Calculated properties

AM05 predicts that RbPH [P1] has a mean atomic volume of 29.1 Å3/atom.
DFT-PBEsol gives MnCoFe2 [P4/mmm] a mean atomic volume of 10.8 Å3/atom.
r2SCAN+rVV10 gives Zr2HfS2Se4 [P3m1] a mean atomic volume of 24.5 Å3/atom.
PET-OMAD-S (machine-learned potential) predicts that In3GaTe4 [Pmmm] (ε_[010] = -1.6%, uniaxial) has a mean atomic volume of 27.8 Å3/atom.
MACE-MPA-0 (machine-learned potential) gives Y2HfTaZn12 [P-6m2] a mean atomic volume of 16.8 Å3/atom.
PET-OMAD-S+D3(BJ) (machine-learned potential) predicts that Cd6S2SeTe3 [Cm] (-1% biaxial strain in the (001) plane) has a mean atomic volume of 28.6 Å3/atom.
DFT-r2SCAN predicts that Sr2MoCdO6 [Fm-3m] has a mean atomic volume of 13.8 Å3/atom.
MACE-MPA-0 (machine-learned potential) gives PuRh2Si2 [I4/mmm] ((100) biaxial strain, ε = +2%) (remark: not the ground state) a mean atomic volume of 17.2 Å3/atom.
MACE-MPA-0 (machine-learned potential) gives Y4FeRuCo2 [Pm] ((010) biaxial strain, ε = +1.5%) a mean atomic volume of 21.5 Å3/atom.
PET-OMat-S+D3(BJ) (machine-learned potential) gives Zn5In2S8 [I-4m2] a mean atomic volume of 21.3 Å3/atom.
SevenNet-l3i5 (machine-learned potential) gives TaPt2Pd [Pmmn] ((001) biaxial strain, ε = -0.8%) a mean atomic volume of 15.8 Å3/atom.
DFT-r2SCAN predicts that RbTiPO5 [Pna21] (at 5 GPa) has a mean atomic volume of 13.3 Å3/atom. As measured, RbTiPO5 (Pna21) at ambient pressure has a volume of 14.00 Å³/atom (diffraction).
DFT-r2SCAN gives NbRu2Ni [P4/mmm] ((100) biaxial strain, ε = -2.4%) a mean atomic volume of 13.4 Å3/atom.
DFT (LDA) gives TlSe-type InTe ((100) biaxial strain, ε = -2.4%) a mean atomic volume of 28.7 Å3/atom. In the lab, unstrained InTe (Fm-3m) shows a volume of 29.22 Å³/atom (diffraction).
PET-MAD-S 1.6+D3(BJ) (machine-learned potential) predicts that C2H4As4 [Cc] has a mean atomic volume of 15.7 Å3/atom.
DFT-r2SCAN gives La3Pt2AuIn3 [P-62m] a mean atomic volume of 24.4 Å3/atom.